Computed values

At the mBJ level, Zr<sub>3</sub>Si<sub>3</sub>N<sub>8</sub> in R3 shows a calculated band gap E<sub>g</sub> of 3.22 eV.
According to r2SCAN, InAlAs2 in P-3m1 has a N(E) within ~0.2 eV of E<sub>F</sub> of 0.323 states/eV per atom and an average v<sub>F</sub> of 6.137 10⁵ m/s.
According to PBEsol, In<sub>5</sub>GaNAs<sub>5</sub> in Cm has a mean atomic volume of 24.7 Å3/atom.
At the BLYP level, cubic K2SiF6 in Fm-3m shows a conduction-band effective mass of 0.55 m0.
At the PBE level, NaMn<sub>2</sub>InTe<sub>4</sub> in I-42m (+4.5% strain applied along the [110] axis) (remark: doubtful) shows a hole conductivity effective mass (directional harmonic mean) of 1.433 m0.
At the PBEsol level, HfSn3O8 in I-42m (at 2.5 GPa) shows a mean atomic volume of 11.2 Å3/atom.
According to PBE, NaAgB2 in P-6m2 (at 6 GPa) has a N(E) within ~0.2 eV of E<sub>F</sub> of 0.137 states/eV per atom.
According to vdW-DF-cx, LaGaSc<sub>2</sub>O<sub>6</sub> in R3 (ε<sub>biax</sub> = -3.6% in the (10-10) plane) has a hole conductivity effective mass (directional harmonic mean) of 1.721 m0.
According to MACE-MPA-0 (machine-learned potential), InGaScAlO<sub>6</sub> in R3 (uniaxial strain ∥ [0001]: +3%, transverse dimensions constant) has a strain energy of 8.251 meV per atom and a uniaxial normal stress (compression negative) of 8.030 GPa.
According to PBE, cubic BaZrO<sub>3</sub> in Pm-3m (remark: without LO-TO splitting) has a maximum zone-center phonon frequency (no LO-TO splitting) of 469 cm⁻¹. Measurements on BaZrO3 (Pm-3m) find a highest zone-centre phonon of 516 cm⁻¹ (cubic perovskite, single crystal, infrared reflectivity with Kramers-Kronig analysis).
According to LDA, IrAu3N in Pm-3m (on the lattice of IrCu3N) has a N(E) within ~0.2 eV of E<sub>F</sub> of 0.376 states/eV per atom.
According to r²SCAN+D3(BJ), GaBNAs in P-6m2 has a conduction-band effective mass of 0.20 m0.
According to PET-OMat-S (machine-learned potential), HfNb<sub>3</sub>CN<sub>3</sub> in Amm2 has a Voigt–Reuss–Hill shear modulus of 130.3 GPa and a Young's modulus (Voigt–Reuss–Hill average) of 334.9 GPa.
At the PBE0@PBE level, GeSiO4 in Cmmm (-1.5% biaxial strain in the (001) plane) shows a calculated smallest direct gap of 5.488 eV.
According to HSE06@PBE, MgZnO<sub>2</sub> in P4/mmm has a calculated smallest direct gap of 4.553 eV. Measurements on MgZnO2 (alloy, P63mc) find a band gap of 4.5 eV (film).
According to MACE-MPA-0 (machine-learned potential), D023 HfAl<sub>3</sub> in I4/mmm has an E<sub>form</sub> of -0.39 eV per atom. As measured, it has a formation enthalpy of -148 kJ/mol, or -0.3835 eV/atom (powder, 300 K, high-temperature direct drop calorimetry).